Formula	Symmetry	Method	Result	experiment
Tl2SiOF4	P4/mbm, no. 127	HSE06	computed least direct gap 3.94 eV	-
TlAuSe	Cmcm, no. 63	vdW-DF-cx	density 9.63 g/cm³; energy above competing phases 54 meV/atom	-
LiMnAs	P-62m, no. 189	r2SCAN	volume 15.9 Å³ per atom	LiMnAs (P4/nmm): volume 18.72 Å³/atom (diffraction)
BaMnGa	P4/nmm, no. 129	LDA	gain of a non-collinear order over the lowest collinear one 26.0 meV per magnetic atom; gain of a non-collinear order with the crystal held 26.0 meV per magnetic atom; gain of a non-coplanar order over the lowest flat or collinear one 0.0 meV per magnetic atom; gain of the lowest order found, collinear or not, over the try's own 26.0 meV per magnetic atom; angle between the nearest spins that lie on no one line 81 °; net moment per magnetic atom with spins free to turn 0.00 μB	-
Li2CaRh4Ge2	I4/mmm, no. 139	r2SCAN	formation energy -0.48 eV per atom	-
LiBH4	P42/nmc, no. 137	r2SCAN	electronic permittivity by r2SCAN 2.69	-
Cs2PbI2Cl2	I4/mmm, no. 139	a fit to the RPA's screening (on r2SCAN's bands)	inverse range of the screening 1.12 Å⁻¹	-
KCrZr2O6	P2/m	r2SCAN+U	formation energy -3.11 eV per atom	-